DFT results

## ordered LaSc$_2$In$_{0.5}$Ga$_{2.5}$ [I4/mmm, #139]
r²SCAN results
atomic volume: 21.8 Å³ per atom

## SbSeI [P63mc]
rev-vdW-DF2 results
atomic volume: 33.1 Å³ per atom
experiment: SbSeI (Pnma): volume 31.15 Å³/atom (diffraction)

## Mg2ZnAs2 [P3m1]
PBEsol results
atomic volume: 19.8 Å³ per atom

## ordered VCoSi$_{0.25}$Ge$_{0.75}$ [P-43m, #215], under an applied pressure of 8 GPa
SevenNet-0 (machine-learned potential) results
atomic volume: 13.4 Å³ per atom